DFT results

Within r2SCAN+rVV10, K1 Nb2 O4 in Pmm2 is found to have a highest magnetic moment on any atom of 0.10 μ_B.
Within r2SCANh, 6H-Ba3ZnSb2O9 is found to have a formation energy per atom of -2.33 eV atom⁻¹.
Within PBE, Be1 Fe2 W1 in Fm-3m is found to have a density ρ of 11.19 g/cm^3, an E_compound − E_competing phases of 16 meV/atom, an E_coh per atom of 5.60 eV atom⁻¹ and a D(EF) of 0.04 per eV per atom.
Ho5In3 in I4/mcm was studied in PBEsol, where its average volume per atom equals 27.2 Å³ per atom.
Within an independent-particle absorption spectrum (r2SCAN, shifted to HSE06's gap), B2 Eu1 F2 O3 in P31m (gap: HSE06, wavelength: 589, thickness: 500) is found to have a computed absorption onset offset E_onset − Eg of 0.30 eV, a spread of the absorption onset energy E_onset between polarisations of 0.03 eV, an optical absorption coefficient α at 589 nm of 0.00 per μm, a theoretical maximum solar cell efficiency for a film 500 nm thick of 0.0 %, a n at 589 nm of 1.67 and a birefringence at 589 nm of 0.008.
Within HSE06, Fe1 Li1 Se2 in Pc is found to have a computed minimum direct band gap of 1.56 eV.
Within r2SCAN, B4 Li1 V3 Zn2 in Pmmm is found to have a shear modulus μ of 122 GPa and a Young modulus of 278 GPa.
Within PBE, Ca2MnO3Br in Cmcm is found to have a highest magnetic moment on any atom of 3.10 μ_B, a magnetization of 0.00 T and an energy change from FM to the most stable non-FM ordering of -4 meV per magnetic atom.
Cs1 La1 Mn1 Se3 in Cmcm was studied in r2SCAN+rVV10, where its current spin polarization along the optimal direction equals 0.0 %, its largest altermagnetic band splitting equals 0.00 eV and its average AM spin splitting equals 0.000 eV.
NiO2 in R-3m was studied in r2SCAN+U, where its formation energy per atom equals -0.69 eV atom⁻¹.
In experiments on Fe2O(PO4) (Pnma), the ordered moment is 4.22 μB (for Fe, the larger of two iron sites, at 12.1 K). Within HSE06, Fe2O(PO4) in C2/c is found to have a highest magnetic moment on any atom of 3.97 μ_B and a magnetization of 0.00 T.
Within mBJ, Ba1 Cs1 S6 Ta2 in Cm is found to have a computed mBJ band gap indirectness (E_dir − Eg) of 0.53 eV.
Within PBE, Cr1 F6 K1 V1 in F-43m is found to have a net spin moment of 0.00 μ_B/atom.
Within r2SCAN+rVV10, Br2 Mg5 N2 Te1 in I4/mmm is found to have a shear modulus μ of 28 GPa and a Young modulus of 67 GPa.
Rb3ScF6 (rubidium hexafluoroscandate) in Fm-3m was studied in PBE0, where its net spin moment equals 0.00 μ_B/atom.
K2 Se5 Tl8 in I422 was studied in r2SCAN+rVV10, where its average volume per atom equals 31.1 Å³ per atom.